We ran r2SCAN meta-GGA on orthorhombic NbPd6Cu intermetallic (space group Amm2) (biaxially strained by +3% in the (010) plane) and found that its calculated Eg is 0.00 eV. When ZrSeTe (space group P3m1) (+1.2% biaxial strain in the (0001) plane) is calculated with optB88-vdW, the calculated Eg is 0.00 eV. When tetragonal Zr2W3TiC6 (zirconium tungsten titanium carbide) (space group P4mm) (constrained to the Ta2W3TiC6 lattice) is calculated with rSCAN, the calculated Eg is 0.00 eV. When orthorhombic Sr2Cu2O5 (strontium copper oxide) (space group Pbam) (uniaxial strain ∥ [100]: +1.2%) is calculated with HSE06 hybrid DFT (remark: doubtful), the calculated Eg is 0.47 eV. We ran r2SCAN meta-GGA on monoclinic Na2Cu2CrTe4 (sodium copper chromium telluride) (space group C2/m) and found that its calculated Eg is 0.00 eV. We ran HSE06 hybrid DFT on VZnGa2 (space group I-4m2) and found that its calculated Eg is 0.00 eV. We ran QSGW on cubic NaBaHgBi intermetallic (space group F-43m) ((111) biaxial strain, ε∥ = +1.5%, ε⊥ = 0) and found that its calculated Eg is 1.28 eV. We ran DFT (PBEsol) on orthorhombic Y2Pd2Co intermetallic (space group Immm) (at a pressure of 15 GPa) and found that its calculated Eg is 0.00 eV. When tetragonal Ca2CoO3Br (space group P4/nmm) is calculated with DFT-LDA, the calculated Eg is 0.00 eV. We ran WC on ferruccite (NaBF4) (space group Cmcm) (+2.4% uniaxial strain along [001]) and found that its calculated Eg is 8.07 eV. We ran vdW-DF-cx on hexagonal NbSe2 (niobium selenide) (space group P6_3/mmc) (uniaxial strain ∥ [1-100]: -1.5%) and found that its calculated Eg is 0.00 eV. When unstrained NbSe2 (P-6m2) is measured, the band gap is 0 eV (a metal, no gap). We ran HSE06 hybrid DFT on monoclinic TaW2Ti4Cu2 intermetallic (space group C2/m) and found that its calculated Eg is 0.00 eV. We ran DFT (PBEsol) on hexagonal ScCu2Al3 intermetallic (space group P6/mmm) (constrained to the YCu2Al3 lattice) and found that its calculated Eg is 0.00 eV. We ran HSE06 hybrid DFT on trigonal Mg2Hg6S5Se3 (space group P3m1) (biaxially strained by +1.2% in the (11-20) plane) and found that its calculated Eg is 0.33 eV. When tetragonal LaMn2Al5 intermetallic (space group I4/mmm) is calculated with r2SCAN meta-GGA, the calculated Eg is 0.00 eV. We ran sX-LDA on tetragonal HfZrSnO6 (hafnium zirconium tin oxide) (space group I4mm) and found that its calculated Eg is 2.71 eV. When hexagonal V2CTe (space group P6_3/mmc) is calculated with DFT (PBEsol), the calculated Eg is 0.00 eV. When tetragonal UWN4 (uranium tungsten nitride) (space group P4/mmm) is calculated with HSE06 hybrid DFT, the calculated Eg is 0.00 eV. When orthorhombic Mn3C (manganese carbide) (space group Pnma) is calculated with WC, the calculated Eg is 0.00 eV. When zinc-blende InP (space group F-43m) (+6.75% shear strain between [001] and [110]) is calculated with optB86b-vdW, the calculated Eg is 0.23 eV. As measured, unstrained InP (F-43m) has a band gap of 1.34 eV (298 K). When Ba2SrO3 (space group Immm) (Imm2 order) is calculated with HSE06 hybrid DFT, the calculated Eg is 3.56 eV. We ran DFT-LDA on C2H6Zn (space group P21/c) and found that its calculated Eg is 4.12 eV. When trigonal CrInO4 (chromium indium oxide) (space group P-3m1) (constrained to the MoInO4 lattice) is calculated with DD-r²SCANH, the calculated Eg is 4.80 eV. When cubic CsMnCl3 (cesium manganese chloride) (space group Pm-3m) (biaxially strained by +1.5% in the (001) plane) is calculated with HSE06 hybrid DFT, the calculated Eg is 5.42 eV.